Computed values

crystal  space group  system  method  remark  result  expt.
MgO2Zn  Pm  biaxially strained by -1% in the (010) plane  DFT (PBEsol)  -  a-axis lattice constant 5.577 angstrom; b-axis lattice constant 3.304 angstrom; length of lattice vector c 10.20 angstrom; crystal density 4.299 g/cm³; avg. NN distance rNN 1.964 angstrom; shortest center-to-vertex distance in the Zn coordination polyhedron 1.963 angstrom  -
HfZr3  Pm-3m  -  PET-OMat-S (machine-learned potential)  -  softest optical mode frequency at q = 0 (negative if unstable) 91.55 1/cm  -
wurtzite zinc sulfide  -  biaxially strained by -2% in the (0001) plane  DFT (PBE)  without LO-TO splitting  highest-frequency Γ mode without LO–TO splitting 328 1/cm  unstrained ZnS (F-43m): highest zone-centre phonon 277 cm⁻¹ (Raman scattering at room temperature)
GeIn2O8Zn3  Cm  -  DFT (LDA)  doubtful: it includes the strain energy of another functional's geometry  ΔEf -1.77 eV per atom  -
AlAs4In6Sb3  R3m  (0001) in-plane biaxial strain of +2%, no out-of-plane cell relaxation  DFT (PBE)  -  calculated band gap 0.00 eV  -
C3Ge5  P3m1  -  optB86b-vdW  -  density of states within about 0.2 eV of the Fermi energy 0.336 states/eV per atom  -
aurivilliusite (Hg2IO)  -  uniaxial [100] strain of +1.6%, laterally clamped  PBE+D3(BJ)  -  avg. NN distance rNN 2.394 angstrom; shortest center-to-vertex distance in the O coordination polyhedron 2.145 angstrom; maximum first-shell bond length around oxygen 2.191 angstrom  -
zinc-blende GeSi  -  -  PET-OMAD-S (machine-learned potential)  -  energy relative to the Cm phase 0.57 meV atom⁻¹  -
Ge4Ni3Pd  Pm  -  DFT (PBE)  -  volume 14.7 Å³/atom  -
CoHfNi2Si4  Pm  under 10 GPa pressure  DFT (PBEsol)  -  a-axis lattice constant 5.013 angstrom; b-axis lattice constant 3.565 angstrom; length of lattice vector c 5.555 angstrom; crystal density 7.970 g/cm³; avg. NN distance rNN 2.278 angstrom; shortest center-to-vertex distance in the Si coordination polyhedron 2.157 angstrom  -
octalithium stannate  R-3  biaxially strained by -2% in the (10-10) plane  DFT (PBEsol)  -  energy relative to the unstrained structure 5.080 meV atom⁻¹; mean in-plane stress σ∥ (positive = tensile) -4.252 GPa  -
N7Nb2Ti5  C2/m  -  DFT (PBE)  -  volume 9.9 Å³/atom  -
magnesite (magnesium carbonate)  -  -  DFT (PBEsol)  -  directionally averaged hole effective mass (harmonic mean) 3.230 m_0  -
L12 FePt3  -  -  optB88-vdW  not the ground state  volume 15.1 Å³/atom  volume 14.42 Å³/atom (diffraction)
In4As3P  P-43m  -  DFT (PBE)  -  volume 28.8 Å³/atom  -
AgAu5  P2/m  biaxially strained by -1.2% in the (001) plane  DFT (PBE)  -  volume 17.8 Å³/atom  -
LiNaSe4V2  P2/m  -  MACE-MPA-0 (machine-learned potential)  -  softest optical mode frequency at q = 0 (negative if unstable) -83.10 1/cm  -
N5TaTi4  P-6m2  -  DFT (PBE)  -  net magnetization 0.22 μB/atom  -
InSbTe3  R3m  -  PBE+D3(BJ)  doubtful  density of states within about 0.2 eV of the Fermi energy 0.176 states/eV per atom  -
sodium yttrium oxide  R-3m  -  DFT (PBE)  without LO-TO splitting  highest-frequency Γ mode without LO–TO splitting 467 1/cm  -
α-quartz SiO2  P3121  -2% uniaxial strain along [0001]  PBE0@PBE  -  calculated band gap 8.47 eV  unstrained SiO2 (quartz, P3121): band gap 9.0 eV (approximate)
CsRbSnI6  F-43m  +2.25% uniaxial strain along [111], other dimensions held  hybrid DFT (HSE06)  -  calculated band gap 0.77 eV  -
C2NbTa  C2/m  C2/m ordered phase  r2SCAN+SOC  -  density of states within about 0.4 eV of the Fermi energy 0.317 states/eV per atom  -
CdCu2O4Sn  P-3m1  biaxially strained by +0.75% in the (0001) plane  PET-OMat-S (machine-learned potential)  -  energy relative to the unstrained structure 0.628 meV atom⁻¹; mean in-plane stress σ∥ (positive = tensile) 0.891 GPa  -
BGaP2  P3m1  -  DFT (LDA)  -  ΔEf -0.13 eV per atom  -
rock-salt InP  Fm-3m  -  DFT (PBE)  -  density of states within about 0.2 eV of the Fermi energy 0.523 states/eV per atom; avg. Fermi velocity vF 7.278 10⁵ m/s  -
Br2CuF2Sb  P4mm  -  PBE+D3  -  density of states within about 0.2 eV of the Fermi energy 0.115 states/eV per atom  -
Fe2MnPd3  P4/mmm  -  DFT (LDA)  -  density of states within about 0.2 eV of the Fermi energy 0.732 states/eV per atom; electron spin polarization in an energy window around EF -55.16 %; highest spin moment of any atom 3.460 μ_B  -
MoO9Te2  P-3m1  under 9 GPa pressure  DFT (PBEsol)  -  a-axis lattice constant 5.279 angstrom; length of lattice vector c 6.459 angstrom; crystal density 5.275 g/cm³; avg. NN distance rNN 1.862 angstrom; shortest center-to-vertex distance in the O coordination polyhedron 1.860 angstrom; maximum first-shell bond length around oxygen 1.872 angstrom  -
wurtzite GaP  P63mc  -  DFT (PBE)  -  volume 20.9 Å³/atom  GaP (F-43m): volume 20.24 Å³/atom (diffraction)
B19 IrW  -  strained +3.38% in shear between [001] and [010]  LDA (VWN)  -  density of states within about 0.2 eV of the Fermi energy 0.625 states/eV per atom; avg. Fermi velocity vF 5.724 10⁵ m/s  -
defect chalcopyrite Al2HgSe4  -  (110) in-plane biaxial strain of +3%, no out-of-plane cell relaxation  MACE-MPA-0 (machine-learned potential)  -  energy relative to the unstrained structure 12.67 meV atom⁻¹; mean in-plane stress σ∥ (positive = tensile) 2.361 GPa  -